[DFT-PBEsol] AuAlSe2 (space group R-3m): static dielectric constant = 11.6
[DFT-PBEsol] MgLu2GeO6 (space group R3), on the lattice of MgIn2GeO6: static dielectric constant = 13.2
[DFT-r2SCAN] CsRbLiSb (space group P21/m): static dielectric constant = 11.0
[DFT-PBEsol] SnGeO4 (space group I41md) (remark: doubtful): static dielectric constant = 16.6
[DFT-r2SCAN] Be2Mg2STe3 (space group P-4m2): static dielectric constant = 12.4
[DFT-PBEsol] Ca3GeO5 (space group P-43m): static dielectric constant = 12.0
[DFT-r2SCAN] Li2YScSe3S (space group Pm): static dielectric constant = 21.3
[DFT-PBEsol] K4Ba4As3P (space group P-43m) (remark: doubtful): static dielectric constant = 10.6
[DFT-r2SCAN] MgZn3Te3Se (space group Amm2) (remark: doubtful): static dielectric constant = 10.0
[r²SCAN+D3(BJ)] LaYO2H2 (space group P-4m2), 1 + 1 superlattice: static dielectric constant = 16.2
[DFT-PBEsol] wurtzite GaP (space group P63mc), +1.5% biaxial strain in the (10-10) plane, other dimensions held (remark: doubtful): static dielectric constant = 12.7 [lab value: unstrained GaP (zincblende, F-43m): static permittivity = 11.1 (298 K)]
[DFT-r2SCAN] K6F4BrCl (space group C2/m): static dielectric constant = 5.6
[DFT-PBEsol] Na2CaSnCl6 (space group R3): static dielectric constant = 10.1
[DFT-PBEsol] YCuOSe (space group P4/nmm): static dielectric constant = 19.8
[DFT-PBEsol] Ca2SnF8 (space group C2/m), +1.5% shear strain between [010] and [001]: static dielectric constant = 8.0
[DFT-PBEsol] LiSnBr3 (space group P21/m): static dielectric constant = 14.7
[DFT-r2SCAN] Na2Ca2AsP (space group P-4m2): static dielectric constant = 9.4
[DFT-r2SCAN] Lu2C3N6 (space group C2/m): static dielectric constant = 10.8
[DFT-r2SCAN] Cs4ZnP2 (space group R-3m): static dielectric constant = 8.8
[DFT-PBEsol] NaScGeO4 (space group I-4): static dielectric constant = 6.3
[DFT-r2SCAN] RbYLuF7 (space group Amm2): static dielectric constant = 8.3
[DFT-PBEsol] Cs2MgPbSe4 (space group I-42m) (remark: doubtful): static dielectric constant = 9.4
[r²SCAN+D3(BJ)-ATM] orthorhombic LaYO3: static dielectric constant = 38.4 [lab value: LaYO3 (Pnma): static permittivity = 29 (film, La2O3 and Y2O3 combined 1:1)]
[DFT-PBEsol] Mg2SnSiO6 (space group C2/m): static dielectric constant = 18.8
[r²SCAN+D3(BJ)-ATM] BaSrSb2O4Cl2 (space group Amm2): static dielectric constant = 10.7
[r²SCAN+D3(BJ)-ATM] Y2ZnGeN4 (space group I-4): static dielectric constant = 12.1
[r²SCAN+D3(BJ)] Mg6HfO8 (space group Fm-3m): static dielectric constant = 11.1
[DFT-PBEsol] MgHgZn2S4 (space group R3m) (remark: doubtful): static dielectric constant = 10.8
[DFT-PBEsol] Na2SrPbBr6 (space group R3), on the lattice of Na2SrPbCl6: static dielectric constant = 7.5
[DFT-r2SCAN] BeZnSnSiP4 (space group I-4): static dielectric constant = 11.5
[DFT-r2SCAN] tetragonal BaMoO4, +1.5% biaxial strain in the (001) plane: static dielectric constant = 9.6 [lab value: unstrained BaMoO4 (I41/a): static permittivity = 9.84 (microwave dielectric measurement)]
[r²SCAN+D3(BJ)] BaYSe2F (space group P4/mmm), -3% biaxial strain in the (001) plane: static dielectric constant = 22.2